{"formula": "Mn₄Rh₅As", "sg": "P4/m", "xc": "r2SCAN meta-GGA", "volume [Å³ per atom]": 14.1}
{"formula": "TiAgZn", "sg": "P6₃/mmc", "xc": "GGA-PBEsol", "volume [Å³ per atom]": 15.3}
{"formula": "Tl₆SI₄", "sg": "P4/mnc", "xc": "r2SCAN+rVV10", "volume [Å³ per atom]": 36.5, "observed": "volume = 36.69 Å³/atom (293 K, diffraction)"}
{"formula": "Ca₂MnTiO₆", "sg": "P2₁/c", "xc": "GGA-PBE", "calculated least direct gap [eV]": 1.46}
{"formula": "Cs₂RbK(O₂)₂", "sg": "C2", "case": "gap: HSE06, wavelength: 589, thickness: 500", "xc": "r2SCAN with independent particles and HSE06's gap, at 589 nm", "refractive index at 589 nm, if that lies below the direct gap": 1.71, "birefringence at 589 nm, if that lies below the direct gap": 0.109}
{"formula": "B1 KH", "case": "start: r²SCAN", "xc": "GW (G0W0@r2SCAN)", "calculated band gap [eV]": 6.32}
{"formula": "Cu3Ni4O7", "sg": "R3", "xc": "r2SCAN meta-GGA", "calculated band gap [eV]": 0.45}
{"formula": "L10 Ni2FeGa", "sg": "I4/mmm", "xc": "r2SCAN meta-GGA", "largest atomic moment [μB]": 3.11, "magnetisation [T]": 1.04, "size of the spin polarisation at Fermi level [%]": 71, "lead of parallel spins over the best other order [meV per magnetic atom]": 13, "observed": "Ni2FeGa (orthorhombic martensite): saturation moment per atom = 0.792 μB (5 K)"}
{"formula": "CaHgZn", "sg": "P6₃/mmc", "xc": "r2SCAN meta-GGA", "density [g/cm³]": 7.34, "energy above competing phases [meV/atom]": 15, "cohesive energy [eV/atom]": 1.78, "states at Fermi level [per eV per atom]": 0.48}
{"formula": "Cr3BC", "sg": "Cmcm", "xc": "r2SCAN meta-GGA", "calculated band gap [eV]": 0.00}
{"formula": "zircon-type ScPO₄", "sg": "I4₁/amd", "xc": "diffusion Monte Carlo on cohesion (with LDA's fixed nodes, against r2SCAN)", "correction by diffusion Monte Carlo to the cohesive energy [eV per atom]": -0.03}
{"formula": "FeTiSiO₅", "sg": "C2/c", "xc": "a test of r2SCAN's magnetic order (no splitting calculated)", "mean altermagnetic splitting in HSE06 [eV]": 0.000}